Hf3TaNb2C6 (P-3m1, trigonal), +2.4% biaxial strain in the (11-20) plane, other dimensions held
functional: PBE
average nearest-neighbour interatomic distance: 2.291 Å
smallest first-neighbour distance of carbon: 2.272 Å
maximum distance from C to its first-shell neighbors: 2.377 Å

ordered Sc0.5In0.5N (P4/mmm, tetragonal), -0.5% uniaxial strain along [110]
functional: r2SCAN
mean strain normal to the load axis: 0.145 %

HfN (P63/mmc, hexagonal)
functional: WC
remark: doubtful
mean Fermi speed: 6.578 10⁵ m/s

YInGa2N4 (I-4)
functional: r2SCAN
volume: 13.9 Å³ per atom

ScZr2V (Pmm2, orthorhombic)
functional: r2SCAN
net spin moment: 0.42 μ_B/atom

Sr2Pd2In (C2/c, monoclinic), +0.8% uniaxial strain along [001]
functional: PBEsol
volume: 24.9 Å³ per atom
measured: unstrained Sr2Pd2In (C2/c): volume = 25.54 Å³/atom (diffraction)

h-BN (P63/mmc, hexagonal), +1.5% uniaxial strain along [1-100]
functional: rev-vdW-DF2
cell length a: 2.538 Å
c-axis length: 6.590 Å
theoretical density: 2.263 g/cm^3
average nearest-neighbour interatomic distance: 1.455 Å
smallest first-neighbour distance of boron: 1.455 Å
maximum distance from B to its first-shell neighbors: 1.467 Å
measured: unstrained BN (hexagonal (h-BN), P63/mmc): a = 2.504, c = 6.66 Å; unstrained BN (hexagonal, P63/mmc): density = 2.25 g/cm³ (theoretical)

ordered In0.8Al0.2Sb0.4As0.6 (R3m, rhombohedral)
functional: PET-OMAD-S (machine-learned potential)
remark: without LO-TO splitting
maximum zone-center phonon frequency (no LO-TO splitting): 343 cm⁻¹